{"compound": "Sc6Ni2Pd", "space_group": "Immm", "system": "(010) surface, no spin", "method": "r²SCAN", "surface formation energy [J/m²]": 1.45}
{"compound": "GaFe₄Mn(0001) slab", "space_group": "P3̄m1", "method": "r²SCAN", "surface formation energy [J/m²]": 2.26}
{"compound": "Zr2Ru5Si3", "space_group": "Cmc21", "system": "(130) surface", "method": "r²SCAN", "surface formation energy [J/m²]": 2.50}
{"compound": "vanadium(II) sulfide (VS)", "space_group": "P6₃/mmc", "method": "HSE06", "calculated direct band gap [eV]": 2.76}
{"compound": "4H-carborundum", "method": "diffusion Monte Carlo on cohesion (with LDA's fixed nodes, against r²SCAN)", "diffusion Monte Carlo correction to the cohesive energy [eV per atom]": 0.08}
{"compound": "PdAg2", "space_group": "P-3m1", "method": "r²SCAN", "formation energy per atom [eV per atom]": -0.06}
{"compound": "MoP₂O₇", "space_group": "C2", "method": "r²SCAN+U", "calculated E_gap [eV]": 1.51}
{"compound": "θ-aluminium oxide", "space_group": "C2/m", "method": "r²SCAN+rVV10", "formation energy per atom [eV per atom]": -3.34, "observed": "Al2O3 (rhombohedral, R-3c): formation enthalpy = -1675.7 kJ/mol (298 K)"}
{"compound": "Y3CS2", "space_group": "Immm", "method": "r²SCAN", "net magnetic moment μ [μB/atom]": 0.00}
{"compound": "Mg₅O₉H₈", "space_group": "P3̄m1", "method": "r²SCAN+rVV10", "mean atomic volume [Å^3/atom]": 8.0}
{"compound": "Bi₂La₂Ca", "space_group": "Pnma", "system": "without spin polarization", "method": "r²SCAN", "ρ_calc [g cm⁻³]": 6.66, "cohesive energy [eV per atom]": 3.87, "density of states at the Fermi energy [per eV per atom]": 1.113}
{"compound": "TlI", "space_group": "Fm-3m", "method": "the RPA on a second structure type (on r²SCAN's orbitals)", "RPA total energy of the zinc blende (B3) polymorph relative to this phase [meV atom⁻¹]": 187}
{"compound": "Mn₄TmSi₂(310) slab", "space_group": "P4₂/mnm", "method": "r²SCAN", "work function Φ [eV]": 4.26}
{"compound": "In₂BaP₂", "space_group": "P2₁/m", "method": "QSGW", "E_g^dir (QSGW) [eV]": 1.23}
{"compound": "Sn₃NiBa", "space_group": "I4mm", "method": "r²SCAN", "shear modulus [GPa]": 35, "Young's modulus [GPa]": 88}
{"compound": "Magnéli phase tetratitanium heptaoxide", "method": "HSE06", "net magnetic moment μ [μB/atom]": 0.00}
{"compound": "KSbO3-type Ru₃Bi₃O₁₁(111) slab", "method": "r²SCAN", "work function Φ [eV]": 5.21}
{"compound": "wurtzite zinc(II) selenide", "method": "r²SCAN", "mean atomic volume [Å^3/atom]": 22.8, "observed": "volume = 22.39 Å³/atom (diffraction)"}
{"compound": "Mn₂Mg₁₁O₁₃", "space_group": "Immm", "method": "PBEsol+DMFT at 600 K, paramagnetic", "largest equal-time local moment ⟨m_z²⟩^(1/2) from dynamical mean-field theory (DMFT) [μ_B]": 4.85, "largest long-lived local moment along one axis in paramagnetic DMFT [μ_B]": 4.83, "PM-phase electronic gap within DMFT [eV]": 4.12}
{"compound": "Tl₄SiS₄", "space_group": "Cc", "method": "r²SCAN", "formation energy per atom [eV per atom]": -0.64}
{"compound": "strontia (SrO)", "space_group": "Pm3̄m", "system": "(221)-oriented surface", "method": "r²SCAN", "remark": "perhaps lowered by a distortion", "surface formation energy [J/m²]": 0.81}
{"compound": "MoF3", "space_group": "R-3c", "system": "transition: Néel", "method": "HSE06 fit to orders", "T_N^MF (HSE06, energy mapping) [K]": 111, "paramagnetic Curie temperature θ_p by energy-mapping analysis with HSE06 [K]": -111, "magnon bandwidth W from a fit to HSE06 energies of magnetic configurations [meV]": 19, "spin-wave velocity (HSE06, total-energy mapping) [km s⁻¹]": 7.1}
{"compound": "TiLiO₂", "space_group": "I4₁/amd", "method": "r²SCAN", "formation energy per atom [eV per atom]": -2.87}
{"compound": "iron disilicide (FeSi₂)", "space_group": "Fm3̄m", "system": "double counting: fixed, kelvin: 600", "method": "r²SCAN+DMFT at 600 K with a fixed double counting, paramagnetic", "charge gap of the paramagnetic DMFT solution [eV]": 0.0, "observed": "FeSi2 (β, Cmce): band gap = 0.85 eV (direct)"}
{"compound": "MoVHf(103) slab", "space_group": "Imma", "method": "r²SCAN", "work function Φ [eV]": 3.81}
{"compound": "aluminium sulphide (Al₂S₃)", "space_group": "R3̄c", "system": "element: Al", "method": "r²SCAN-L", "site-averaged σ_iso(²⁷Al) [ppm]": 589, "spread of ²⁷Al isotropic shieldings across sites [ppm]": 0}
{"compound": "Sr₃As₄", "space_group": "Fdd2", "method": "r²SCAN+rVV10", "ρ_calc [g cm⁻³]": 4.72, "formation energy with respect to competing phases [meV atom⁻¹]": -11, "cohesive energy [eV per atom]": 3.75}
{"compound": "Mn₂CuBa₂F₁₄", "space_group": "C2/c", "method": "derived from the RPA on the spins' coupling (on r²SCAN+U's orbitals)", "remark": "too small to rank the orders", "magnitude of the RPA energy difference between FM and the most stable non-FM spin configuration [meV per magnetic atom]": 2.9}
{"compound": "PtTh₂P₂", "space_group": "P6₃/mmc", "method": "r²SCAN", "incompressibility [GPa]": 141}
{"compound": "Li5IrZn2", "space_group": "Pbam", "method": "r²SCAN", "ρ_calc [g cm⁻³]": 5.13, "formation energy with respect to competing phases [meV atom⁻¹]": 28, "cohesive energy [eV per atom]": 2.42, "density of states at the Fermi energy [per eV per atom]": 0.29}
{"compound": "ZrMgN₂(001) slab", "space_group": "I4₁/amd", "method": "r²SCAN", "ionisation energy [eV]": 4.06}
{"compound": "MnZn₃S₄(100) slab", "space_group": "P4̄m2", "method": "r²SCAN", "surface formation energy [J/m²]": 0.57}